Simulation summary

DFT-PBE run on Hg2ZnCdTe4 in I-42m finished: isotropic aggregate V_S = 1.605 km s⁻¹, Debye temperature (elastic) = 165.3 K
r2SCAN+D3(BJ) run on α-Sb2Te3, neutral Sb monovacancy, Sb-rich case, periodic cell with 35 atoms (remark: doubtful) finished: formation energy = 1.36 eV
DFT-PBEsol run on orthorhombic FeB4, C at the B position (7-fold site), 3.12% C doping finished: D(E) averaged from about 0.4 eV below to about 0.4 eV above E_F = 0.346 states/eV per atom
DFT-r2SCAN run on TaV2MoO6 in R3, #146 (remark: doubtful: the run may have ended in a false, metastable or unconverged electronic or spin state) finished: cell volume per atom = 10.6 Å³/atom
HSEsol run on Na4MgTe2Cl2 in I4/mmm finished: calculated smallest direct gap = 2.105 eV
DFT-PBEsol run on polar LiOsO3 finished: ΔE_f = -1.41 eV/atom
DFT (LDA) run on SiO2 in I-4m2, #119, Ag at the Si position (site 1 of 2), 10% Ag doping finished: total spin moment per cell = 1 μ_B, maximum site-projected spin moment = 0.169 μ_B
DFT-PBEsol run on rocksalt LuS (1 1 0) surface, 5.6 Å thick finished: γ_surf = 1.22 J/m2
HSEsol run on Bi2Te3 in R-3m, #166 finished: calculated E_gap = 0.50 eV [experimental value: band gap = 0.13 eV (rhombohedral tetradymite, earlier experiments)]
DFT-PBEsol run on CdNiO2, 2D form finished: work function Φ = 4.73 eV
PBE+D3(BJ) run on Bi4Sb4S6Te3Se3 in Pm (remark: doubtful: the gap is so narrow that the bands may be inverted) finished: effective mass of electrons = 0.19 mₑ
PW91 run on GeBi2Te4 in R3m, #160 (remark: doubtful) finished: effective mass of electrons = 0.13 mₑ